First-principles data

compound, space group, case, method, remark, result, measured
BaIrZn3, I4mm, -, PET-OMAD-S (machine-learned potential), doubtful: it relaxed to a cell whose proportions differ from the given one's by over 8%, ΔE_f -0.15 eV per atom, -
Au3CuAg4Sb4, I-42m, -, PBEsol, -, average volume per atom 20.1 Å³ per atom, -
K2Cs2RbF5, C2/m, -, HSE06, -, ΔE_f -2.72 eV per atom, -
InTi3C, Cmmm, -, r2SCAN+D3(BJ), -, ΔE_f -0.62 eV per atom, -
AlCsS2, C2/c, -, r2SCAN, -, conduction-band effective mass 0.34 m0, -
1T-TaSe2, P-3m1, -0.8% uniaxial strain parallel to [11-20], HSE06+D3(BJ), -, average volume per atom 20.1 Å³ per atom, unstrained TaSe2 (P63/mmc): volume 21.67 Å³/atom (diffraction)
Al6Mn3V2Nb, Imm2, -, HSE06, -, maximum zone-centre phonon frequency ω_max of the modelled cell 454.2 cm⁻¹; ΔH_mix relative to VMnAl2 (F-43m) and NbMnAl2 (F-43m) 4.643 meV/atom, -
NiLaO3, Imma, sheared by +1.5% between the [010] and [001] axes, PBEsol+DMFT, -, maximum long-time d-shell magnetic moment in the paramagnetic phase 0.542 Bohr magnetons; largest unscreened (instantaneous) d-shell local moment 1.342 Bohr magnetons; ratio of the quasiparticle effective mass to the band mass 2.632, -
Mg2S3O, P21, -, r2SCAN, -, lowest zone-center optical phonon frequency (negative if imaginary) 107.3 cm⁻¹; mean electronic dielectric constant ε_∞ 5.113; isotropically averaged refractive index n(λ → ∞) 2.261, -
Sc4InAl, P-6m2, -, TM, -, density of states N(E) averaged over approximately E_F ± 0.2 eV 1.306 states/eV per atom, -
Hf3S4Se2, P3m1, -, r2SCAN+D3(BJ), -, volumetric mass density 6.509 g/cm³; mean nearest-neighbour (NN) spacing 2.569 Å; cell parameter a 3.669 Å; c-axis lattice parameter 17.98 Å; mean bond length between the Hf site and its 6 nearest neighbours 2.583 Å, -
Co2RuFeZr2Sc2, I4mm, -, BEEF-vdW, -, average volume per atom 16.1 Å³ per atom, -
K2SrSnTe4, I-42m, -, PET-MAD-S 1.6 (machine-learned potential), -, single-crystal elastic constant C44 2.32 GPa; polycrystalline Poisson's ratio ν (Hill average) 0.365, -
Sn2GeSi5, P3m1, -, HSE06, -, incompressibility 75 GPa, -
Na4BaP2, R-3m, on the lattice of Na4BaAs2, evGW@r2SCAN, -, calculated band gap 1.48 eV, -
Ga3Zn3Sb2AsS3, Cm, -, SCAN+rVV10, doubtful: it includes the strain energy of another functional's geometry, ΔH_mix relative to ZnGaAsS (R3m) and ZnGaSbS (R3m) 3.007 meV/atom, -
Pd3CuIn2, P4/mmm, -, HSE06, -, density of states N(E) averaged over approximately E_F ± 0.2 eV 0.302 states/eV per atom, -
InScY2N4, Cmmm, 4 GPa, PBEsol, without LO-TO splitting, top zone-centre optical mode 632 cm⁻¹, -
GaZn2Cu, P4/mmm, -, vdW-DF3-opt1, -, density of states N(E) averaged over approximately E_F ± 0.2 eV 0.298 states/eV per atom, -
AlCu2Rh, P4/mmm, -, vdW-DF, -, lowest zone-center optical phonon frequency (negative if imaginary) 144.7 cm⁻¹, -
CaScTaAu2, I-4m2, -, PET-MAD-S 1.6 (machine-learned potential), without LO-TO splitting, top zone-centre optical mode 249 cm⁻¹, -
NaBaAgSnTe4, I-4, -, rev-vdW-DF2, -, ΔE_f -0.68 eV per atom, -
Pb3Si, Pmma, -, r2SCAN+SOC, -, calculated band gap 0.00 eV, -
Cs3Fr3H2Br4, C2/m, -, PET-MAD-S 1.6 (machine-learned potential), -, lowest zone-center optical phonon frequency (negative if imaginary) 17.74 cm⁻¹, -
CsMg2Cd2P3, R-3m, -, PBEsol, -, harmonic mean of the directional hole effective masses 0.155 m0; Hill shear modulus 27.98 GPa; VRH-averaged elastic modulus E 69.29 GPa; single-crystal elastic constant C11 96.64 GPa; single-crystal elastic constant C12 36.16 GPa, -
Sr4O2I3Br, Cm, -, r2SCAN+D3(BJ), doubtful: it includes the strain energy of another functional's geometry, ΔH_mix relative to Sr2OI2 (Ibam) and Sr2OBr2 (Ibam) 7.639 meV/atom, -
In3BN2P2, P-4m2, -, PET-OMAD-S (machine-learned potential), -, ΔE_f 0.02 eV per atom, -
Pt3O8, R-3, -, SevenNet-0 (machine-learned potential), -, lowest zone-center optical phonon frequency (negative if imaginary) 64.95 cm⁻¹, -
FrRb3Se2, P-4m2, -, PBEsol, -, maximum zone-centre phonon frequency ω_max of the modelled cell 106.5 cm⁻¹, -
Mg3BN3, P4/mmm, at 5 GPa, r2SCAN, without LO-TO splitting, top zone-centre optical mode 1805 cm⁻¹, -
PtIrGe, F-43m, -, PBEsol, -, ΔE_f -0.25 eV per atom, -
CdPb3Se2Te2, R3m, -, r2SCAN+SOC, -, average volume per atom 39.3 Å³ per atom, -